Simulation summary

ordered Sc0.5Ga0.5N in P3m1, (11-20)-oriented surface, d_slab = 6.8 Å by DFT (PBE) => calculated direct gap E_g,dir 1.986 eV
ZrSnS4 in P2/m, isolated sheet, 1 monolayer by PBE+D3(BJ) => calculated direct gap E_g,dir 0.919 eV
MgO, (110)-oriented surface, d_slab = 14.9 Å by HSE06@PBE => calculated direct gap E_g,dir 3.733 eV [lab value: bulk MgO (Fm-3m): band gap = 7.8 eV]
ordered Ge0.8Si0.2 in C2/m, (100)-oriented surface, 17.2-Å-thick slab passivated with hydrogen by HSE06@PBE => calculated direct gap E_g,dir 1.485 eV [lab value: Ge0.8Si0.2 (hexagonal (lonsdaleite, 2H) random alloy, P63/mmc): band gap = 0.57 eV (nanostructure, 4 K, photoluminescence)]
ordered In0.5Ga0.5S in P6_3mc, isolated sheet, 2 monolayers by HSE06+D3(BJ) => calculated direct gap E_g,dir 2.425 eV
Si3N4, (0001) thin film, about 7 Å thick, with arsenic in place of the outermost nitrogen by HSE06@PBE => calculated direct gap E_g,dir 2.074 eV
K2PdC2 in P-3m1, (11-20) surface, 5.2 Å film by HSE06@PBE => calculated direct gap E_g,dir 1.843 eV [lab value: bulk K2PdC2 (P-3m1): smallest direct gap = 2.55 eV (powder, diffuse reflectance)]
ordered Cd0.5Zn0.5Se0.5Te0.5 in P3m1 by HSEsol => calculated direct gap E_g,dir 0.699 eV
BN in P-6m2, sheet, 1 layer by PW91 => calculated direct gap E_g,dir 4.683 eV [lab value: BN (hexagonal (layered), P63/mmc): smallest direct gap = 6.42 eV (film, 300 K, photocurrent excitation spectroscopy)]
AlAs, (110)-oriented surface, d_slab = 4.1 Å by r2SCAN meta-GGA => calculated direct gap E_g,dir 2.503 eV [lab value: bulk AlAs (F-43m): smallest direct gap = 3.13 eV]
Rb2LiRhCl6 in P-3m1 by DFT (PBEsol) => calculated direct gap E_g,dir 1.649 eV
CdSb-type ZnSb by GLLB-SC => calculated direct gap E_g,dir 0.417 eV
zinc-blende GaP in F-43m, (110) surface, 11.6 Å film by HSE06@PBE => calculated direct gap E_g,dir 2.441 eV [lab value: bulk GaP (F-43m): smallest direct gap = 2.78 eV (298 K, at zone centre)]
wurtzite AlP, (10-10)-oriented surface, d_slab = 13.5 Å by HSE06@PBE => calculated direct gap E_g,dir 2.712 eV [lab value: bulk AlP (zincblende, F-43m): smallest direct gap = 3.63 eV (4 K, optical)]
ScGaO3 in C2/m, (100)-oriented surface, d_slab = 19.0 Å by DFT (PBE) => calculated direct gap E_g,dir 3.365 eV
ordered GaSe0.5S0.5 in R3m, isolated sheet, 3 monolayers by PBE+D3(BJ) => calculated direct gap E_g,dir 1.262 eV
Bi2Sb2SeSTe4 in Cm by PBE+D3(BJ) => calculated direct gap E_g,dir 0.299 eV
GaVC2 in P6_3mc, (10-10)-oriented surface, d_slab = 11.4 Å by DFT (PBE) => calculated direct gap E_g,dir 0.220 eV
B1 PbTe by HSE06 hybrid DFT => calculated direct gap E_g,dir 1.085 eV [lab value: smallest direct gap = 0.32 eV (rocksalt, 300 K, direct)]
ordered Ge0.5Si0.5O2 in P2_1 by PBE0@PBE => calculated direct gap E_g,dir 6.498 eV
LiAlS2 in P3m1, (11-20)-oriented surface, d_slab = 5.6 Å by HSE06@PBE => calculated direct gap E_g,dir 4.087 eV
ordered AlP0.5As0.5 in R3m, (11-20)-oriented surface, d_slab = 11.9 Å by HSEsol => calculated direct gap E_g,dir 2.185 eV
BiSbSeTe2 in Pm by HSE06@PBE => calculated direct gap E_g,dir 0.453 eV
MgCd3O4 in Amm2, (010) surface, 8.7 Å film by optB88-vdW (remark: doubtful: the gap is so narrow that the bands may be crossed or inverted) => calculated direct gap E_g,dir 0.025 eV